Computed values

With LDA (VWN), we obtain for Sc4CuAgAl2 in P4/mmm a density of states N(E) averaged over approximately EF ± 0.4 eV of 0.828 states/eV per atom. Calculations on rhombohedral HfTi₃CN₃ in R3m, no. 160 with DFT-r2SCAN yield a density of states N(E) averaged over approximately EF ± 0.2 eV of 0.349 states/eV per atom. Calculations on a 2D sheet of monoclinic Ga₃InSe₄ in P2₁/m, no. 11 (number of layers: 2) with HSE06@PBE yield a theoretical Eg of 2.06 eV. With DFT-PBEsol, we obtain for monoclinic Ge₂Si₃ in C2/m, no. 12 a smallest separation between two non-hydrogen atoms of 2.353 Å. Calculations on a thin film exposing the (010) face of ReTi (slab thickness ca. 9 Å, Miller indices {110} in the underlying cubic lattice, Nb substitution at the outermost Ti positions) with DFT-PBE yield a density of states N(E) averaged over approximately EF ± 0.2 eV of 0.796 states/eV per atom. Calculations on rosiaite-type SrSb₂O₆ with WC yield a C44 of 41.09 GPa, a ν (Hill average) of 0.303, a longitudinal wave speed cL in a polycrystal of 5.446 km/s, a shear sound speed (polycrystalline) of 2.893 km/s and a Debye temperature from elastic constants of 391.7 K. With DFT-PBE, we obtain for a neutral Na vacancy (11-fold site) in monoclinic Na₃BN₂ in P2₁/c, no. 14 (24 atoms per supercell) a maximum atom-resolved spin moment of 0.106 μ_B. Calculations on Ga4PAs2Sb in Pmm2 with DFT-PBEsol yield a volume of 23.3 Å^3/atom. With DFT (LDA), we obtain for the (001) surface of W2MoSi6 in Immm (14.5 Å film) a density of states N(E) averaged over approximately EF ± 0.2 eV of 0.437 states/eV per atom. With DFT-PBE, we obtain for tetragonal Li₃PS₂Se₂(100) in P-42₁m, no. 113 (12.3 Å thick film) an ionisation energy of 5.93 eV. With HSE06@PBE, we obtain for a (100) film of MgZnF4 (about 13 Å thick ({110} on the underlying tetragonal axes), with Cl for the outermost F) a theoretical Eg of 2.82 eV. With DFT-PBEsol, we obtain for diaspore (HAlO₂) in Pnma, no. 62 a theoretical Eg (direct) of 5.453 eV. With DFT-PBE, we obtain for the (11-20) surface of PdNiIn3 in P3m1 (4.4 Å film) a vacuum work function of 4.10 eV. Calculations on a 2D sheet of rhombohedral CdSiSeTe₂ in R3m, no. 160 (number of layers: 2) with rev-vdW-DF2 yield a theoretical Eg of 0.00 eV. Calculations on triclinic SnGeSi₈ in P1, no. 1 with DFT-PBEsol yield a formation energy per atom of 0.04 eV atom⁻¹. Calculations on the (10-10) surface of RhCo in P63/mmc (6.8 Å film) with DFT-PBEsol yield a surface formation energy of 2.41 J/m^2. With DFT-PBE, we obtain for Zr3CN2 in Immm an a-axis lattice constant of 3.279 Å, a cell parameter along the b axis of 4.626 Å, a c of 9.850 Å, a crystal density of 6.972 g/cm^3, a nearest-neighbor distance averaged over all atoms of 2.308 Å and a min. internuclear distance of 2.304 Å. As measured, the (110) surface of AlNi (Pm-3m) has a work function of 4.81 eV (CsCl structure (B2), (110) face, photoemission low-energy cutoff). With DFT-r2SCAN, we obtain for B2 AlNi(110) in Pm-3m, no. 221 (12.3 Å thick film) a vacuum work function of 4.87 eV. With DFT-PBEsol, we obtain for ScInAlN3 in P3m1 a Debye temperature from elastic constants of 695.7 K. Calculations on a neutral Ga self-interstitial in tetragonal AlGaIn₂As₄ in P-42m, no. 111 (32 atoms per supercell) with DFT-PBE yield a maximum host-atom displacement Δr_max of 0.107 Å. Calculations on tetragonal Cu₂Pt in I4/mmm, no. 139 with DFT-r2SCAN yield an a-axis lattice constant of 2.784 Å and a c of 9.907 Å. With MACE-MPA-0 (machine-learned potential), we obtain for Ti substituting for Nb (site 2 of 2) in TaNb3Al12 in Pmmm (1 in 6) a substitution energy E_sub of 0.12 eV. Calculations on a neutral Ga-on-P antisite (next to 3 B and 1 Ga) in rhombohedral GaBP₂ in R3m, no. 160 (biaxially strained by +1.6% in the (0001) plane ({111} in cubic notation), cell of 28 atoms) with DFT-PBE (remark: doubtful: the moment doesn't fit the electron count, so bands are partly filled on this k-mesh) yield a total spin moment per cell of 0.888 μ_B and a maximum atom-resolved spin moment of 0.150 μ_B. With DFT (LDA), we obtain for orthorhombic TiGeSi(010) in Fdd2, no. 43 (8.5 Å thick film) a vacuum work function of 4.06 eV.